Q: What does MACE-MPA-0 (machine-learned potential) give for orthorhombic Si3GeSn2 (Imm2)?
A: The shear modulus (Hill average) is 21.79 GPa, the Young's modulus (Hill average) is 58.64 GPa, the Poisson's ratio (Hill average) is 0.345, the Vickers hardness (empirical estimate) is 3.291 GPa, the longitudinal speed of sound in a polycrystal is 4.619 km/s and the transverse speed of sound in a polycrystal is 2.244 km/s.

Task: estimate the PET-MAD-S 1.6 (machine-learned potential) result for trigonal ordered Cd0.25Zn0.75Te (P3m1).
Answer: shear modulus (Hill average) 20.55 GPa, Young's modulus (Hill average) 53.35 GPa, elastic constant C11 72.76 GPa, elastic constant C12 31.28 GPa, elastic constant C13 25.40 GPa and elastic constant C33 87.69 GPa

Q: What does r²SCAN give for cubic mercury(II) telluride (F-43m)?
A: The shear modulus (Hill average) is 13.82 GPa, the Young's modulus (Hill average) is 37.18 GPa, the elastic constant C11 is 50.31 GPa, the elastic constant C12 is 34.76 GPa, the elastic constant C44 is 20.31 GPa and the Poisson's ratio (Hill average) is 0.345.
In the lab, it shows a shear modulus of 14.7 GPa, a Young's modulus of 39.4 GPa (290 K, Hill average from single-crystal stiffnesses), a C11 of 53.6 GPa (zinc blende, 300 K), a C12 of 36.76 GPa (single crystal, 290 K, ultrasonic), a C44 of 20.4 GPa (single crystal, 290 K) and a Poisson's ratio of 0.344 (isotropic average of measured elastic constants).

Q: What does PET-OMat-S (machine-learned potential) give for orthorhombic Fe2NbZr (Amm2) (remark: doubtful: it relaxed to a cell whose proportions differ from the given one's by over 8%)?
A: The shear modulus (Hill average) is 28.24 GPa, the Young's modulus (Hill average) is 78.17 GPa, the Poisson's ratio (Hill average) is 0.384, the longitudinal speed of sound in a polycrystal is 4.351 km/s, the transverse speed of sound in a polycrystal is 1.890 km/s and the elastic Debye temperature is 254.7 K.

Q: What does GGA-PBE give for tetragonal MnZrSr2O6 (P4/mmm) (remark: not the ground state)?
A: The shear modulus (Hill average) is 99.28 GPa, the Young's modulus (Hill average) is 246.6 GPa, the elastic constant C11 is 297.6 GPa, the elastic constant C12 is 112.6 GPa, the elastic constant C13 is 82.02 GPa and the elastic constant C33 is 287.7 GPa.

Q: What does PET-MAD-S 1.6 (machine-learned potential) give for cubic hafnium(IV) carbide (Fm-3m) (on the lattice of TaC)?
A: The shear modulus (Hill average) is 228.8 GPa, the Young's modulus (Hill average) is 559.0 GPa, the elastic constant C11 is 764.4 GPa, the elastic constant C12 is 119.8 GPa and the elastic constant C44 is 181.4 GPa.
Experimentally, unstrained HfC (B1 NaCl, Fm-3m) has a C12 of 114 GPa (298 K) and a C44 of 180 GPa (298 K). Experimentally, unstrained HfC (Fm-3m) has a shear modulus of 195 GPa (room-temperature experiment of Brown et al. 1966) and a C11 of 500 GPa. Experimentally, unstrained HfC (rock salt, Fm-3m) has a Young's modulus of 424 GPa.

Task: estimate the PET-OMAD-S (machine-learned potential) result for rhombohedral ordered In0.8Al0.2N (R3m).
Answer: shear modulus (Hill average) 55.07 GPa, Young's modulus (Hill average) 146.1 GPa, elastic constant C11 223.8 GPa, elastic constant C12 99.41 GPa, elastic constant C13 87.36 GPa and elastic constant C33 270.5 GPa

Q: What does CHGNet 0.3.0 (machine-learned potential) give for rock-salt HgS (Fm-3m) (on the lattice of CdS)?
A: The shear modulus (Hill average) is 9.12 GPa, the Young's modulus (Hill average) is 26.47 GPa, the elastic constant C11 is 117.5 GPa, the elastic constant C12 is 79.21 GPa, the elastic constant C44 is 5.27 GPa and the Poisson's ratio (Hill average) is 0.452.